Task: estimate the PET-OMAD-S (machine-learned potential) result for InAlSb2 (P3m1) (remark: without LO-TO splitting).
Answer: highest zone-center phonon frequency 296 cm-1

Q: What does PBE give for Ba2ScVN4 (P4mm, #99)?
A: The lattice constant a is 4.001 Å, the lattice constant c is 8.308 Å, the density is 5.326 g/cm³, the mean distance to the nearest neighbour is 2.162 Å, the shortest distance from Ba to its first shell of neighbours is 2.836 Å and the longest distance from Ba to its first shell of neighbours is 3.410 Å.

Task: estimate the PET-OMAD-S (machine-learned potential) result for LuTaO4 (P2/c, #13) (biaxially strained by -3% in the (001) plane).
Answer: volume 11.9 Å³/atom
In experiments on unstrained LuTaO4 (P2/c), the volume is 11.92 Å³/atom (diffraction).

Task: estimate the PBE result for WMoCo6 (P-6m2, #187) (P = 15 GPa).
Answer: density of states within about 0.2 eV of the Fermi level 0.719 states/eV per atom, spin polarisation near the Fermi level -8.95 % and largest spin moment on one atom 0.337 μB

Q: What does PBE+D3(BJ) give for Mg2PTe2 (P63/mmc) (remark: doubtful)?
A: The density of states within about 0.2 eV of the Fermi level is 0.670 states/eV per atom.

Q: What does PBE give for CoCuAl2 (Fm-3m, #225)?
A: The volume is 12.5 Å³/atom.

Task: estimate the MS2 result for MnS (P63/mmc) (remark: not the ground state).
Answer: net magnetic moment 2.35 μB/atom

Q: What does PBEsol give for HfZrO2 (P321)?
A: The formation energy is -2.80 eV/atom.

Q: What does r²SCAN give for a free-standing 2D crystal of ZrMo2O8 (+2% in-plane biaxial strain) (remark: doubtful)?
A: The hole mass (harmonic mean over directions) is 5.729 m_e and the energy relative to the unstrained cell is 5.007 meV/atom.

Task: estimate the r²SCAN result for RhNiAl2 (P4/mmm, #123) (+2.4% [001] uniaxial strain).
Answer: density of states within about 0.2 eV of the Fermi level 0.399 states/eV per atom and mean Fermi velocity 4.936 10⁵ m/s

Task: estimate the PET-OMat-S (machine-learned potential) result for NaLaVO4 (I4mm, #107).
Answer: volume 13.1 Å³/atom

Task: estimate the r²SCAN result for B20 PtAl (P213) (at 4 GPa).
Answer: melting point 1827 K
As measured, PtAl (P213) at ambient pressure has a melting point of 1554 °C.